DFT results

[MACE-MPA-0 (machine-learned potential)] LiSbS₂ (P3m1) (remark: without LO-TO splitting): highest zone-center phonon = 326 cm⁻¹
[GFN1-xTB (tight binding)] In₄PAs₃ (Pmm2), +3.6% biaxial strain in the (001) plane (remark: without LO-TO splitting): highest zone-center phonon = 319 cm⁻¹
[PBEsol] Mg₄Se₃Te (P3m1), +1.6% uniaxial strain along [1-100] (remark: without LO-TO splitting): highest zone-center phonon = 314 cm⁻¹
[PBE] elemental silicon-II, +1.5% uniaxial strain along [110] (remark: without LO-TO splitting): highest zone-center phonon = 320 cm⁻¹; vs lab value: unstrained Si (diamond cubic, Fd-3m): highest zone-centre phonon 520 cm⁻¹ (single crystal, micro-Raman)
[PET-OMat-S (machine-learned potential)] Al₂GaSb₃ (Imm2) (remark: without LO-TO splitting): highest zone-center phonon = 306 cm⁻¹
[PBE] RbTaO3 (Pm-3m) (remark: without LO-TO splitting): highest zone-center phonon = 466 cm⁻¹
[WC] Cd₂Rh (P4/mmm), +1.6% biaxial strain in the (001) plane, other dimensions held (remark: without LO-TO splitting): highest zone-center phonon = 210 cm⁻¹
[PBE] Al₂GaInN₄ (P3m1), +3% uniaxial strain along [0001], other dimensions held (remark: without LO-TO splitting): highest zone-center phonon = 743 cm⁻¹
[MACE-MPA-0 (machine-learned potential)] MgAgAs-type SnAuLu, at 3 GPa (remark: without LO-TO splitting): highest zone-center phonon = 147 cm⁻¹
[rVV10] PtSnTe₄ (P3̄m1) (remark: without LO-TO splitting): highest zone-center phonon = 151 cm⁻¹
[PET-OMat-S (machine-learned potential)] Cd₂SSe (P3m1) (remark: without LO-TO splitting): highest zone-center phonon = 247 cm⁻¹
[PET-OMat-S+D3(BJ) (machine-learned potential)] CSi5N8 (I-4) (remark: without LO-TO splitting): highest zone-center phonon = 993 cm⁻¹
[SevenNet-l3i5 (machine-learned potential)] GeSnO₄ (Cmmm), -3% uniaxial strain along [010] (remark: without LO-TO splitting): highest zone-center phonon = 796 cm⁻¹
[MACE-MPA-0 (machine-learned potential)] GeCO₄ (F4̄3m) (remark: without LO-TO splitting): highest zone-center phonon = 1196 cm⁻¹
[PET-OMat-S (machine-learned potential)] CoPdSi (P6̄2m) (remark: without LO-TO splitting): highest zone-center phonon = 393 cm⁻¹
[PET-OMat-S (machine-learned potential)] TiNiSi (F-43m) (remark: without LO-TO splitting): highest zone-center phonon = 334 cm⁻¹
[LDA] InScN₂ (R3̄m) (remark: without LO-TO splitting): highest zone-center phonon = 597 cm⁻¹
[PBEsol] Hf₃N₄ (trihafnium tetranitride) (I4̄3d) (remark: without LO-TO splitting): highest zone-center phonon = 786 cm⁻¹
[PBEsol] LuAgV4O12 (P-1) (remark: without LO-TO splitting): highest zone-center phonon = 978 cm⁻¹
[revPBE] CaF₂ (calcium difluoride) (Fm3̄m) (remark: without LO-TO splitting): highest zone-center phonon = 293 cm⁻¹; vs lab value: highest zone-centre phonon 323 cm⁻¹ (fluorite, single crystal, 300 K, Raman spectroscopy)
[PBEsol+D3(BJ)] Bi₂O₂Se (bismuth oxyselenide) (I4/mmm), -1.6% uniaxial strain along [001] (remark: without LO-TO splitting): highest zone-center phonon = 468 cm⁻¹
[LDA] Si₃H, two-dimensional structure, -2% biaxial strain in its plane (remark: without LO-TO splitting): highest zone-center phonon = 2105 cm⁻¹
[PBEsol] GaInN₂ (P3m1) (remark: without LO-TO splitting): highest zone-center phonon = 646 cm⁻¹
[PBEsol] zinc-blende boron monophosphide (F4̄3m), -0.5% uniaxial strain along [111] (remark: without LO-TO splitting): highest zone-center phonon = 818 cm⁻¹; vs lab value: unstrained BP (zinc blende, F-43m): highest zone-centre phonon 794 cm⁻¹ (300 K, Raman scattering)
[PBE] PbCsCl₂Br (P4/mmm), -2% uniaxial strain along [100] (remark: without LO-TO splitting): highest zone-center phonon = 134 cm⁻¹
[r²SCAN] ZnMgO₂ (Cmmm), +0.8% biaxial strain in the (001) plane (remark: without LO-TO splitting): highest zone-center phonon = 602 cm⁻¹
[MACE-MPA-0 (machine-learned potential)] Nb₂CaSrO₆ (P4/mmm) (remark: without LO-TO splitting): highest zone-center phonon = 653 cm⁻¹
[PBEsol] Ga₄Li₁₂SO₁₁ (Amm2) (remark: without LO-TO splitting): highest zone-center phonon = 693 cm⁻¹
[SevenNet-l3i5 (machine-learned potential)] CsCl-type ruthenium monoaluminide, +1.2% uniaxial strain along [001] (remark: without LO-TO splitting): highest zone-center phonon = 237 cm⁻¹
[SevenNet-l3i5 (machine-learned potential)] TiLa₂SnO₆ (R3̄) (remark: without LO-TO splitting): highest zone-center phonon = 604 cm⁻¹
[PBEsol] ZnHgTe₂ (P4̄m2) (remark: without LO-TO splitting): highest zone-center phonon = 174 cm⁻¹
[MACE-MPA-0 (machine-learned potential)] Mg₆Sb₃As (R3̄m) (remark: without LO-TO splitting): highest zone-center phonon = 262 cm⁻¹